Q: What does LAK give for AgPbI3 (Cmcm)?
A: The cell volume per atom is 39.4 Å^3/atom.

Experimentally, unstrained C5FeO5 (C2/c) has a volume of 16.01 Å³/atom (diffraction).
Task: estimate the PET-MAD-S 1.6+D3(BJ) (machine-learned potential) result for C5FeO5 (C2/c) (-2.4% biaxial strain in the (100) plane).
Answer: cell volume per atom 14.5 Å^3/atom

Q: What does DFT (PBEsol) give for MoCu2B4 (Immm) (+2.25% uniaxial strain along [010])?
A: The cell volume per atom is 8.9 Å^3/atom.

Task: estimate the BEEF-vdW result for PbP (P-3m1) (remark: doubtful: it relaxed to a cell whose proportions differ from the given one's by over 8%).
Answer: cell volume per atom 27.1 Å^3/atom